DFT results

formula  space group  system  measured  functional  remark  result
NiAs-type BaO  P63/mmc  -  -  PBEsol  doubtful  hole effective mass (harmonic mean over directions) 1.101 m₀
Ti2CGe MAX phase  P63/mmc, No. 194  +3% uniaxial strain along [0001]  -  r2SCAN  -  total energy per atom referenced to zero strain 9.206 meV atom⁻¹; uniaxial stress σ (positive in tension) 7.384 GPa
MgS2  C2/m, No. 12  -  -  r2SCAN  -  bulk modulus B0 64 GPa
chalcopyrite LiInTe2  I-42d  +1.5% biaxial strain in the (001) plane  -  SevenNet-l3i5 (machine-learned potential)  -  total energy per atom referenced to zero strain 1.313 meV atom⁻¹; average in-plane stress (σxx + σyy)/2 (tensile > 0) 0.405 GPa
PtCrS4  P2/m, No. 10  -0.75% uniaxial strain along [001]  -  PBE  -  density of states within about 0.2 eV of the Fermi energy 0.432 states/eV per atom; spin polarization near the Fermi level 31.21 %; maximum site-projected spin moment 2.928 Bohr magnetons
tantalum pentoxide (Ta2O5)  Pmmn, No. 59  -  Ta2O5 (phase not stated): band gap = 4.1 eV (approximate value)  AM05  -  calculated bandgap energy 2.17 eV
Ta3NbWMo3  Cmm2  -  -  AM05  -  density of states within about 0.2 eV of the Fermi energy 0.658 states/eV per atom
Cd2OFCl  Cmme  -  -  PBE  -  average electron effective mass 0.28 m₀
Ga3As2P  P3m1, No. 156  on the lattice of In3As2P  -  PET-MAD-S 1.6+D3(BJ) (machine-learned potential)  -  Voigt–Reuss–Hill shear modulus 33.03 GPa; isotropic Young's modulus in the Voigt–Reuss–Hill (VRH) scheme 68.77 GPa; elastic constant C11 70.67 GPa; elastic constant C12 3.53 GPa; elastic constant C13 0.56 GPa; elastic constant C33 74.10 GPa
ZnSnN2  P-6m2  -  -  r²SCAN+D3(BJ)  -  mean Fermi velocity ⟨vF⟩ 2.898 10⁵ m/s
BAl5As6  Pmm2, No. 25  -  -  PBEsol  -  mass per unit volume 3.879 g/cm^3; average distance from each atom to its closest neighbor 2.332 Å; a-axis length 3.891 Å; b-axis length 11.79 Å; c 5.554 Å; ⟨dNN⟩ (B site, 4-fold coordination) 2.177 Å
SnZn4Se5  R-3m, No. 166  -  -  PBEsol  -  calculated bandgap energy 0.00 eV
TiZrO4  P-4m2  -  TiZrO4 (alloy, Pbcn): formation enthalpy = -2024 kJ/mol (298.15 K, oxide-melt solution calorimetry)  PBEsol  -  enthalpy of formation -3.24 eV atom⁻¹
Hg4Sb  R-3m, No. 166  at 4.5 GPa  -  LAK  -  density of states within about 0.2 eV of the Fermi energy 0.358 states/eV per atom
AlGa6P3As4  R3m, No. 160  +3% uniaxial strain along [11-20]  -  PBEsol  -  calculated bandgap energy 0.66 eV
α-Ga4GeO8  C2/m  -  -  r2SCAN  -  calculated bandgap energy 2.95 eV
Ti2HfBa3O9  P4/mmm, No. 123  -1% uniaxial strain along [001]  -  PBE  -  a-axis length 4.105 Å; c 12.06 Å; mass per unit volume 6.781 g/cm^3; average distance from each atom to its closest neighbor 2.176 Å; shortest bond length from Hf to its first coordination sphere 2.052 Å; maximum first-shell bond length around hafnium 2.112 Å
ordered In1.5Al0.5O3  R3, No. 146  +0.8% biaxial strain in the (0001) plane  -  PBEsol  -  average electron effective mass 0.20 m₀
ZnGeSe3  -  nanosheet  -  LDA  -  density of states within about 0.2 eV of the Fermi energy 0.330 states/eV per atom
ordered Hf0.25Zr0.5Ti0.25O2  P-42m, No. 111  -  -  PBEsol  doubtful  average electron effective mass 2.09 m₀
Mg6SnAs  Amm2  -  -  PBEsol  -  average volume per atom 22.0 A^3/atom
B1 scandium nitride  -  -  ScN (Fm-3m): highest zone-centre phonon = 340.7 cm⁻¹ (film, spectroscopic ellipsometry)  LDA  without LO-TO splitting  top zone-centre optical mode 317 cm-1
ordered Os2Al0.5Ga0.5O4  F-43m, No. 216  on the lattice of Fe4AlGaO8  -  PBEsol  -  density of states within about 0.4 eV of the Fermi energy 0.649 states/eV per atom
GST124 (GeSb2Te4)  -  nanosheet  -  PBE  doubtful  ionization potential 4.56 eV